PBEsol gives a (112̄0)-oriented surface of In₂BAs₃ (space group P3m1, #156) (8.0 Å thick film) a calculated lowest direct bandgap of 0.847 eV.

PBE predicts that the (100) surface of beta-Ga2O3 (space group C2/m) (11.9 Å film) has a calculated lowest direct bandgap of 2.277 eV. Experimentally, bulk Ga2O3 (β, C2/m) has a smallest direct gap of 4.9 eV (ARPES).

HSE06 predicts that a (100)-oriented surface of HgGeSe₂ (space group Pmn2₁, #31) (3.9 Å thick film) has a calculated lowest direct bandgap of 1.003 eV.

LDA predicts that the (100) surface of CdHgS2 (space group Pmn21) (6.2 Å film) has a calculated lowest direct bandgap of 1.634 eV.

HSE06@PBE gives HfSiO4 (space group I41/amd) a calculated lowest direct bandgap of 7.832 eV.

PBEsol predicts that a (112̄0)-oriented surface of LiBiO₃ (space group R3̄c, #167) (8.2 Å thick film) (remark: doubtful: the gap is so narrow that the bands may be crossed or inverted) has a calculated lowest direct bandgap of 0.058 eV. Experiment gives bulk LiBiO3 (Pccn) an optical gap of 1.7 eV (diffuse reflectance).

PBE gives a (001)-oriented surface of anatase-type ZrO₂ (space group I4₁/amd, #141) (8.1 Å thick film) a calculated lowest direct bandgap of 3.361 eV. In the lab, bulk ZrO2 (monoclinic, P21/c) shows a smallest direct gap of 5.3 eV (electron energy loss spectroscopy).

HSE06@PBE predicts that a 2D sheet of Sb₂SSeTe (space group R3m, #160) (N = 3 layers) has a calculated lowest direct bandgap of 0.610 eV.

PBE0@PBE predicts that a (100) film of RbC2N3 (about 9 Å thick, with As for the outermost N) has a calculated lowest direct bandgap of 3.900 eV.

PBEsol predicts that a (112̄0)-oriented surface of wurtzite AlSb (6.5 Å thick film) has a calculated lowest direct bandgap of 0.832 eV. In experiments on bulk AlSb (zincblende, F-43m), the smallest direct gap is 2.3 eV (295 K, critical point E0, electroreflectance).

PBE gives K2HgO2 (space group I4/mmm) a calculated lowest direct bandgap of 2.304 eV.

LDA (VWN) predicts that MoSSe (space group P3̄m1, #164) has a calculated lowest direct bandgap of 1.612 eV.

AM05 predicts that vacancy-ordered double perovskite Cs₂SnCl₆ (space group Fm3̄m, #225) has a calculated lowest direct bandgap of 2.651 eV. When it is measured, the band gap is 3.9 eV (vacancy-ordered double perovskite).

PBE predicts that a 2D sheet of SnPtS₄ (space group P2/m, #10) (N = 2 layers) has a calculated lowest direct bandgap of 1.398 eV.

PBE gives a (001)-oriented surface of Si (film thickness: 13.7 Å, termination: H) a calculated lowest direct bandgap of 1.038 eV. When bulk Si (Fd-3m) is measured, the smallest direct gap is 3.4 eV (298 K, at Γ).

rSCAN predicts that a 2D sheet of ZrSSe (space group P3̄m1, #164) (N = 4 layers) has a calculated lowest direct bandgap of 1.457 eV.

LDA gives Cu₄OS (space group P4̄3m, #215) a calculated lowest direct bandgap of 1.167 eV.

GLLB-SC gives the (110) surface of chalcopyrite CdSnP2 (space group I-42d) (6.3 Å film) a calculated lowest direct bandgap of 1.585 eV. Experiment gives bulk CdSnP2 (chalcopyrite, I-42d) a band gap of 1.17 eV (direct, lowest interband transition A).

LDA predicts that the (100) surface of TiSiO4 (space group Cmmm) (9.4 Å film) has a calculated lowest direct bandgap of 0.630 eV.

r2SCAN predicts that a (112̄0)-oriented surface of TlBiSeTe (space group R3m, #160) (4.4 Å thick film) has a calculated lowest direct bandgap of 1.536 eV.

r2SCAN gives SiO2 (space group Pna21) a calculated lowest direct bandgap of 6.374 eV. Measurements on SiO2 (P42/mnm) find an optical gap of 8.75 eV (single crystal, 290 K, optical absorption threshold).

PBE predicts that the (010) surface of YAl3N4 (space group Cm) (4.9 Å film) has a calculated lowest direct bandgap of 1.551 eV.

PBE0@PBE predicts that zinc-blende SnC has a calculated lowest direct bandgap of 2.068 eV.

HSEsol predicts that the (100) surface of LiCuBr2 (space group Pmn21) (4.0 Å film) has a calculated lowest direct bandgap of 4.134 eV.